SmAsS (Pnma): calculated and measured properties

Volume: calculated: r²SCAN 21.9 Å³/atom; PBE 22.04 Å³/atom; r2SCAN+rVV10 21.62 Å³/atom | measured: 21.47 Å³/atom (diffraction)